{"formula": "MoCo2Al", "sg": "Fm-3m", "case": "neutral Mo-on-Co antisite, 32-atom cell", "xc": "BEEF-vdW", "density of states within about 0.4 eV of the Fermi level [states/eV per atom]": 0.751, "spin polarisation near the Fermi level [%]": 26.57, "net spin moment of the cell [μB]": 20.3, "largest spin moment on one atom [μB]": 1.298}
{"formula": "NiBaGe", "sg": "#62", "xc": "r²SCAN", "formation energy [eV per atom]": -0.55}
{"formula": "Al", "case": "(10-11)-oriented film, thickness ≈ 11 Å, Co substituted for the outermost Al", "xc": "PBEsol", "mean distance to the nearest neighbour [Å]": 2.429, "height between the outermost atoms [Å]": 8.463, "distance from a replaced site to the nearest atom of the rest of the film [Å]": 2.302}
{"formula": "Bi3ScS6", "sg": "#148", "xc": "PBEsol", "calculated widest gap near the Fermi level [eV]": 1.447, "calculated gap between filled and empty levels [eV]": 1.447}
{"formula": "Si5Ge3Sn2", "sg": "Imm2", "xc": "r²SCAN", "lattice constant a [Å]": 4.046, "lattice constant b [Å]": 4.049, "lattice constant c [Å]": 28.78}
{"formula": "In3AuPd4", "sg": "#123", "case": "neutral gold antisite on the palladium site (Au_Pd), periodic cell with 32 atoms", "xc": "PBEsol", "density of states within about 0.4 eV of the Fermi level [states/eV per atom]": 0.360}
{"formula": "CoRu3(10-10)", "sg": "#194", "case": "9.1 Å thick film", "xc": "PBEsol", "work function [eV]": 4.97}
{"formula": "ZnMgO2(100)", "sg": "#115", "case": "14.6 Å thick film", "xc": "HISS", "remark": "doubtful: it includes the strain energy of another functional's geometry", "surface energy [J/m²]": 1.28}
{"formula": "Ga5P4Sb(010)", "sg": "#8", "case": "7.9 Å thick film", "xc": "r²SCAN", "ionization potential [eV]": 5.37}
{"formula": "NiYbSb half-Heusler", "xc": "AM05", "remark": "4f moments left out", "density of states within about 0.4 eV of the Fermi level [states/eV per atom]": 0.935, "largest spin moment on one atom [μB]": 0.000}
{"formula": "Pd2Pt5Sc", "sg": "#139", "case": "neutral platinum antisite on the palladium site (Pt_Pd), periodic cell with 32 atoms", "xc": "r2SCAN+SOC", "density of states within about 0.4 eV of the Fermi level [states/eV per atom]": 0.865}
{"formula": "MoTaN", "sg": "#129", "case": "substitutional cadmium on the tantalum site (Cd_Ta), on 1 of 8 sublattice sites", "xc": "HSE06", "substitution energy [eV]": 3.93}
{"formula": "ScIrGa", "sg": "Pnma", "xc": "PBEsol", "remark": "without LO-TO splitting", "highest zone-center phonon frequency [cm⁻¹]": 261}
{"formula": "VCa2N3", "sg": "#36", "case": "neutral interstitial vanadium, 36-atom cell, μ_i = μ_i(pure element)", "xc": "r2SCAN+rVV10", "remark": "doubtful: it includes the strain energy of another functional's geometry", "formation energy [eV]": 3.12}
{"formula": "Zr2S3Se", "sg": "#31", "case": "two-dimensional structure, 4-layer", "xc": "LDA", "remark": "doubtful", "electron affinity [eV]": 5.72}
{"formula": "Sr2SnS3", "sg": "C2/c", "case": "(001) surface, 15.9 Å film", "xc": "SG4", "ionization potential [eV]": 3.44}
{"formula": "ZnCaBaS3", "sg": "#63", "case": "neutral calcium antisite on the barium site (Ca_Ba), periodic cell with 36 atoms", "xc": "HSE06", "calculated widest gap near the Fermi level [eV]": 3.192, "calculated gap between filled and empty levels [eV]": 3.192}
{"formula": "In2ScN3(10-10)", "sg": "#164", "case": "5.6 Å thick film", "xc": "PBEsol", "work function [eV]": 5.18}
{"formula": "Cs5F4Cl", "sg": "#12", "xc": "PET-MAD-S 1.6 (machine-learned potential)", "volume [Å³ per atom]": 29.9}
{"formula": "SrZn2F6", "sg": "P-31m", "xc": "r²SCAN", "mean electron effective mass [electron masses]": 0.53}
{"formula": "IrZrY", "sg": "#157", "case": "neutral nitrogen at an interstitial site (N_i), periodic cell with 27 atoms", "xc": "r²SCAN", "largest shift of a host atom [Å]": 0.264}
{"formula": "NiRh3", "sg": "#47", "case": "neutral nickel antisite on the rhodium site (Ni_Rh) (next to 2 Ni and 10 Rh), periodic cell with 32 atoms", "xc": "r²SCAN", "mean outward shift of the defect site's first shell of neighbours [Å]": -0.020, "largest shift of a host atom [Å]": 0.024}
{"formula": "double perovskite BiLuSr2O6(010)", "case": "11.9 Å thick film", "xc": "MACE-MPA-0 (machine-learned potential)", "surface energy [J/m²]": 1.02}
{"formula": "Zn4CdSeTe4(100)", "sg": "#44", "case": "8.6 Å thick film", "xc": "HSE06", "calculated band gap [eV]": 2.56}
{"formula": "IrTi3O", "sg": "#140", "case": "substitutional iron on the iridium site (Fe_Ir), on 1 of 8 sublattice sites", "xc": "HSE06", "substitution energy [eV]": 3.31}
{"formula": "Au2Zr(100)", "sg": "#139", "case": "5.3 Å thick film", "xc": "HSE06", "calculated band gap [eV]": 0.00}
{"formula": "MoWTaTi", "sg": "#216", "case": "neutral molybdenum vacancy (V_Mo), 32-atom cell, μ_i = μ_i(pure element)", "xc": "PBEsol", "formation energy [eV]": 2.84}
{"formula": "LiNbO3-type TiMgO3", "sg": "#161", "case": "substitutional scandium on the titanium site (Sc_Ti), on 1 of 8 sublattice sites", "xc": "r²SCAN", "net spin moment of the cell [μB]": 1, "largest spin moment on one atom [μB]": 0.140}
{"formula": "In3Pd2Ca3Ge", "sg": "#189", "xc": "HSE06", "calculated band gap [eV]": 0.00}
{"formula": "Sc3HfAl8", "sg": "R3m", "case": "Y substituting for Sc (next to 12 Al, 1 Hf and 3 Sc), 1 in 12", "xc": "v2-sregTM", "density of states within about 0.4 eV of the Fermi level [states/eV per atom]": 0.482}
{"formula": "ilmenite-type ZnSnO3", "sg": "R-3", "case": "(10-11) surface, 13.1 Å film", "xc": "r²SCAN", "surface energy [J/m²]": 1.88}
{"formula": "AlLiSe2", "sg": "#33", "expt.": "a = 6.808 Å (powder X-ray diffraction, on the paper's own axes)", "xc": "HSE06", "lattice constant a [Å]": 6.859, "lattice constant b [Å]": 8.282, "lattice constant c [Å]": 6.557}